Q: What does PBEsol give for a manganese-for-iron substitution (Mn_Fe) in Fe1 Ga3 (P42/mnm) (12.5% Mn)?
A: The calculated gap between the highest occupied and lowest unoccupied levels is 0.000 eV.

Task: estimate the PBE result for Co2 Mn1 Ni1(110) (Pmm2) (8.2 Å film).
Answer: near-Fermi-level density of states (DOS, window half-width ≈ 0.2 eV) 1.234 states/eV per atom, electron spin polarization in an energy window around EF -41.39 % and maximum local spin moment 3.524 Bohr magnetons

Task: estimate the rev-vdW-DF2 result for Ga1 Sn1 Te2(110) (P4/mmm) (12.2 Å film).
Answer: near-Fermi-level density of states (DOS, window half-width ≈ 0.2 eV) 0.475 states/eV per atom

Q: What does r2SCAN+D3(BJ) give for a phosphorus-for-sulfur substitution (P_S) (next to 3 W) in S2 Se2 V1 W1 (P3m1) (1 in 8)?
A: The lattice parameter along the a axis is 3.256 Å, the lattice constant c is 12.35 Å, the average distance from the impurity site to the 3 nearest atoms is 2.402 Å and the relative change in volume per atom is -0.516 %.

Task: estimate the MACE-MPA-0 (machine-learned potential) result for a neutral germanium-site vacancy (V_Ge) (site 2 of 2) in Ge3 O8 Si1 (C2/m) (36-atom cell, from the pure elements).
Answer: energy of formation 10.46 eV

Q: What does MACE-MPA-0 (machine-learned potential) give for C1 N3 Nb1 Ti3 (R3m)?
A: The atomic volume is 10.0 Å3/atom.

As measured, C1 Hf1 (phase not stated) has a mean surface energy of 1.825 J/m² (1773 K, multiphase equilibrium).
Q: What does WC give for C1 Hf1(0001) (P63/mmc) (4.6 Å film) (remark: doubtful: it includes the strain energy of another functional's geometry)?
A: The γ_surf is 1.76 J/m².

Q: What does optB88-vdW give for Ta3Ge4Si2 (C2) (remark: doubtful: it includes the strain energy of another functional's geometry)?
A: The formation energy per atom is -0.13 eV per atom.

Task: estimate the r²SCAN result for Li1 Na1 O6 Ta2 (R3).
Answer: formation energy per atom -2.94 eV per atom

Task: estimate the PBEsol result for Ba2 Cl6 Sr1 (P-62m).
Answer: static dielectric constant 10.1

Task: estimate the PBE+D3(BJ) result for the neutral hydrogen self-interstitial (H_i) in Cd1 H2 O2 (P-3m1) (under +1% of biaxial strain in the (0001) plane (on the ordered crystal's own axes), 45-atom cell).
Answer: maximum host-atom displacement Δr_max 0.832 Å

Task: estimate the rVV10 result for an aluminum-for-germanium substitution (Al_Ge) (next to 2 S and 1 Se) in Ge2 S1 Se1 (P21/m) (1 in 16).
Answer: lattice parameter along the a axis 4.551 Å, b-axis lattice constant 3.814 Å, lattice constant c 10.81 Å, average distance from the impurity site to the 3 nearest atoms 2.427 Å and relative change in volume per atom -0.634 %

Task: estimate the PBE result for a neutral boron-site vacancy (V_B) in B1 Nb1 O4 (I41/amd) (36-atom cell, from the pure elements) (remark: doubtful: it includes the strain energy of another functional's geometry).
Answer: energy of formation 10.70 eV

In experiments on bulk Al2O3 (θ, C2/m), the band gap is 7.4 eV.
Q: What does HSE06@PBE give for θ-Al2O3(110) (5.7 Å film)?
A: The calculated band gap is 5.65 eV.

Q: What does PBEsol give for OsRhAl2 (Fm-3m)?
A: The formation energy per atom is -0.74 eV per atom.

Q: What does PET-OMat-S (machine-learned potential) give for the (010) surface of Sc2S3 (C2/m) (16.4 Å film)?
A: The γ_surf is 0.46 J/m².

Q: What does r2SCANh give for a neutral oxygen-site vacancy (V_O) (3-fold site) in Hf3 O8 Ti1 (I-42m) (24-atom cell)?
A: The calculated width of the largest electronic gap close to EF is 2.870 eV and the calculated gap between the highest occupied and lowest unoccupied levels is 1.372 eV.

Q: What does LDA give for B1 Ni2(101) (I4/mcm) (4.9 Å film) (remark: doubtful: it includes the strain energy of another functional's geometry)?
A: The γ_surf is 3.12 J/m².

As measured, Si3N4 (P63/m) has a formation enthalpy of -828 kJ/mol (powder, 298.15 K, fluorine combustion calorimetry).
Q: What does RPBE give for β-Si3N4 (P63/m) (remark: doubtful: it includes the strain energy of another functional's geometry)?
A: The formation energy per atom is -0.92 eV per atom.

Q: What does PBEsol give for ThCr2Si2-type LaCo2P2 (I4/mmm)?
A: The atomic volume is 15.4 Å3/atom.

Task: estimate the SevenNet-0+D3(BJ) (machine-learned potential) result for a sheet of Sb4S3Se3 (Pmn21) (2 layers).
Answer: cleaving energy 0.52 J/m²

Task: estimate the PBEsol result for a film, in (111) orientation, of Mg1 Zr3 (about 10 Å thick, with Sn for the outermost Mg).
Answer: near-Fermi-level density of states (DOS, window half-width ≈ 0.2 eV) 1.360 states/eV per atom

Q: What does PET-OMat-S (machine-learned potential) give for a sheet of Zr2Sn2S4Te3Se?
A: The mixing enthalpy ΔH_mix with respect to ZrSnS2Se2 and ZrSnS2Te2 in the same 2D structure is 0.481 meV per atom.

Task: estimate the PBEsol result for Al8 Co3 Cu3 Pt2 (Pmm2).
Answer: net magnetization 0.07 μB per atom